DFT results

zirconium(IV) oxide (ZrO₂) in #137 by DFT (LDA) -> lattice constant a 3.559 Å, lattice constant c 5.113 Å; vs measured: a = 5.11 Å (tetragonal, face-centred fluorite-type cell)
CoNiSi₄ in #123, silicon-site germanium (Ge(Si)), 12.5% Ge by DFT-PBEsol -> lattice constant a 3.793 Å, lattice constant c 5.389 Å, mean distance from the doped site to its 10 nearest neighbours 2.558 Å, change in volume per atom 2.135 %
Hf2ZrTiO8 in P-4m2, N substituting for O (next to 2 Hf and 1 Ti), 1 in 16 by DFT (LDA) -> lattice constant a 3.927 Å, lattice constant c 10.21 Å, mean distance from the doped site to its 3 nearest neighbours 2.028 Å, change in volume per atom 0.611 %
ordered Sc₀.₁₂₅Ga₀.₅Al₀.₃₇₅N in #6 by DFT-r2SCAN -> lattice constant a 5.526 Å, lattice constant b 3.193 Å, lattice constant c 10.34 Å
ordered Sr₀.₅Ca₀.₅Cd₂P₂ in #12 by DFT-r2SCAN -> lattice constant a 16.19 Å, lattice constant b 4.326 Å, lattice constant c 7.484 Å
AuInTe₂ in #156, indium-site zirconium (Zr(In)), 1 in 9 by DFT-PBEsol -> lattice constant a 4.549 Å, lattice constant c 7.312 Å, mean distance from the doped site to its 4 nearest neighbours 2.786 Å, change in volume per atom -0.244 %
Ga₅AlP₅As in #6, gallium-site germanium (Ge(Ga)) (site 1 of 5), 1 in 10 by DFT (LDA) -> lattice constant a 6.686 Å, lattice constant b 3.854 Å, lattice constant c 9.403 Å, mean distance from the doped site to its 4 nearest neighbours 2.384 Å, change in volume per atom 0.374 %
Cs₃NbAl₂C₃ in #189 by DFT-PBE -> lattice constant a 6.182 Å, lattice constant c 6.235 Å, density 4.680 g/cm³, mean distance to the nearest neighbour 2.557 Å, shortest distance between two atoms 2.045 Å
In2O3 in Pbcn by DFT-r2SCAN -> lattice constant a 7.991 Å, lattice constant b 5.527 Å, lattice constant c 5.622 Å, density 7.427 g/cm³, mean distance to the nearest neighbour 2.146 Å, mean distance from In to its 6 nearest neighbours 2.202 Å; vs measured: a = 7.929, b = 5.482, c = 5.59 Å (powder, on the paper's own axes); In2O3 (cubic, Ia-3): density 7.04 g/cm³
TiP₂S₆ in #43 by DFT-r2SCAN -> lattice constant a 7.901 Å, lattice constant b 11.25 Å, lattice constant c 21.14 Å; vs measured: a = 7.44, b = 10.842, c = 21.535 Å (diffraction, on the paper's own axes)
L10 NiFe in P4/mmm, Pt substituting for Fe, 1 in 16 by DFT-PBEsol -> lattice constant a 2.483 Å, lattice constant c 3.547 Å, mean distance from the doped site to its 12 nearest neighbours 2.529 Å, change in volume per atom 1.561 %
Ru2GeSi in P4/mmm by DFT-PBEsol -> lattice constant a 2.950 Å, lattice constant c 5.934 Å
C54 titanium digermanide in #70 by DFT-PBE -> lattice constant a 5.066 Å, lattice constant b 8.654 Å, lattice constant c 8.829 Å, density 6.628 g/cm³, mean distance to the nearest neighbour 2.640 Å, shortest distance between two atoms 2.640 Å; vs measured: a = 8.618, b = 5.037, c = 8.796 Å (powder XRD, on the paper's own axes), density 6.69 g/cm³ (TiSi2 type, X-ray)
Ag₅PS₄Cl₂ in #38 by DFT-PBEsol -> lattice constant a 7.307 Å, lattice constant b 11.10 Å, lattice constant c 6.072 Å; vs measured: a = 7.409, b = 11.143, c = 6.258 Å (diffraction, on the paper's own axes)
SnPb₂S₃ in #139 by DFT-PBE -> lattice constant a 4.212 Å, lattice constant c 17.86 Å, density 6.593 g/cm³, mean distance to the nearest neighbour 2.943 Å, shortest distance between two atoms 2.922 Å
RbCuBr₃ in #60 by DFT-PBEsol (remark: not the ground state) -> lattice constant a 7.245 Å, lattice constant b 12.18 Å, lattice constant c 6.470 Å, density 4.524 g/cm³, mean distance to the nearest neighbour 2.656 Å, shortest distance between two atoms 2.442 Å